Simulation summary

[DFT (PBEsol)] rhombohedral Fe3GaO6 in R3: max. atomic spin moment m_s = 3.498 Bohr magnetons
[rev-vdW-DF2] clinopyroxene magnesium metagermanate, at 6 GPa: theoretical energy gap = 2.53 eV; vs experiment: MgGeO3 (Pbca) at ambient pressure: optical gap = 5.68 eV (polycrystal, 295 K, diffuse reflectance)
[DFT (PBEsol)] hexagonal ordered Ta0.5Nb0.5C in P-6m2, at 3 GPa: cell volume per atom = 10.9 A^3/atom
[DFT (PBE)] trigonal Mo2N4TaW in P3m1, -1.5% [0001] uniaxial strain, lateral dimensions fixed: density of states N(E) averaged over approximately E_F ± 0.2 eV = 0.342 states/eV per atom
[MACE-MPA-0 (machine-learned potential)] GaAl in Pm-3m: structural energy difference relative to the Aem2 form = -6.730 meV per atom
[PBE+D3(BJ)] BiSbTe3, nanosheet, in-plane strain: -3%, biaxial: electron affinity χ = 3.72 eV
[DFT (PBE)] rhombohedral ordered Mg0.5Zn0.5O in R3m, at 2 GPa: effective mass of electrons = 0.24 m_e
[MACE-MPA-0 (machine-learned potential)] fluorite-type strontium bromide: polycrystalline longitudinal sound velocity = 3.115 km/s, speed of sound (shear waves, polycrystal) = 1.426 km/s, elastic-constant Debye temperature T_D = 147.2 K
[DFT (PBE)] orthorhombic Ga3Ni5 in Cmmm: formation enthalpy = -0.37 eV atom⁻¹
[DFT (PBE)] rhombohedral CdMnSe2 in R-3m, +1.5% [0001] uniaxial strain: cell volume per atom = 21.9 A^3/atom
[DFT (PBE)] cubic perovskite strontium zirconate: Hill shear modulus = 89.42 GPa, Young's modulus (Voigt–Reuss–Hill average) = 224.5 GPa, elastic modulus C11 = 311.9 GPa, elastic modulus C12 = 73.52 GPa, elastic modulus C44 = 73.68 GPa; vs experiment: SrZrO3 (perovskite, Pnma): Young's modulus = 170 GPa
[DFT (PBEsol)] monoclinic AlBGa2N4 in Pm: formation enthalpy = -0.83 eV atom⁻¹
[HSE06@PBE] cubic cesium hexabromoselenate in Fm-3m, +1% equibiaxial strain in (001): theoretical energy gap = 2.58 eV
[DFT (PBEsol)] rhombohedral magnesium silicon nitride in R-3m: formation enthalpy = -1.06 eV atom⁻¹
[DFT (PBE)] GaSe, sheet: minimum optical phonon frequency ω_min at the Γ point (imaginary modes negative) = 54.25 1/cm
[PW91] monoclinic Fe2OTi4 in C2/m, +1.5% equibiaxial strain in (001) (remark: doubtful): density of states N(E) averaged over approximately E_F ± 0.2 eV = 0.953 states/eV per atom